| crystal | symmetry | system | experiment | theory | calculated minimum direct energy gap [eV] |
|---|---|---|---|---|---|
| CdCl2 | R-3m | sheet, 1 layer | bulk CdCl2 (R-3m): band gap = 6.4 eV (single crystal, near-normal-incidence reflectance) | HSE06@PBE | 5.309 |
| Al3P2As | P3m1 | (11-20) surface, 3.9 Å thick layer | - | HSE06@PBE | 3.051 |
| GeSiO4 | Pmn21 | (100) surface, 8.4 Å film | - | HSE06@PBE | 2.901 |
| YAlO3 | R-3c | (11-20) surface, 10.6 Å film | - | HSEsol | 5.520 |
| Cs3BrI2 | Cmmm | (100) surface, 6.3 Å thick layer | - | PBEsol | 3.435 |
| In3GaSe3S | Cm | atomically thin sheet, number of layers: 1 | - | LDA | 1.506 |
| CdTeMoO6 | P-42_1m | - | band gap = 3.59 eV (tetragonal) | PBE0@PBE | 5.482 |
| TiO2 | P6_222 | (10-11) surface, 7.8 Å thick layer | bulk TiO2 (anatase, I41/amd): smallest direct gap = 3.5 eV | HSEsol | 5.155 |
| anatase-type ZrO2 | I41/amd | (110) surface, 4.2 Å film | bulk ZrO2 (monoclinic, P21/c): smallest direct gap = 5.3 eV (electron energy loss spectroscopy) | HSE06@PBE | 4.738 |
| ordered AlP0.5Sb0.5 | R3m | (11-20) surface, 10.3 Å thick layer | - | HSE06 | 1.409 |
| InNbP2Br2 | Pm | atomically thin sheet, number of layers: 1 | - | LDA | 0.680 |
| SbVC2 | R3m | atomically thin sheet, number of layers: 1 | - | PBE | 1.436 |
| MgHg2STe2 | P3m1 | (11-20) surface, 8.9 Å thick layer | - | PBEsol | 1.055 |
| BiSbSeTe2 | R3m | atomically thin sheet, 3 monolayers | - | HSE06@PBE | 0.500 |
| 3R-MoTe2 | R3m | - | MoTe2 (P63/mmc): smallest direct gap = 1.03 eV (room-temperature photoluminescence) | LDA | 1.054 |
| ordered Hf0.5Zr0.5O2 | P2_1 | - | - | PBE | 4.185 |